First-principles data

Crystal; Space group; System; Functional; Result; experiment
ordered GeS0.5Se0.5; P4/mmm; -; DFT (LDA); bulk modulus 73 GPa; -
CoNi2Zn intermetallic; P4mm; -; MACE-MPA-0 (machine-learned potential); cell volume per atom 12 Å³/atom; -
barium calcium tin oxide (BaCaSn2O6); P4/mmm; -; DFT-PBEsol; cell volume per atom 14 Å³/atom; -
cesium aluminum fluoride (Cs2AlF6); P-3m1; pressure: 15 GPa; DFT (r2SCAN); bulk modulus 101 GPa; -
ordered Ge0.5Si0.5O2; F-43m; -; DSH; theoretical direct band gap 9.919 eV; -
BiTe; P63/mmc; -; RPA@r2SCAN; E_f 0.0 eV per atom; BiTe (P-3m1): formation enthalpy -34 kJ/mol (298 K, EMF of concentration cells)
titanium tin platinum selenide (TiSnPtSe6); Cm; using the TiSnPtS6 cell parameters; r2SCAN+rVV10; theoretical band gap 0.5 eV; -
indium chromium gallium fluoride (InCrGaF6); C2; -; DFT (r2SCAN); bulk modulus 32 GPa; -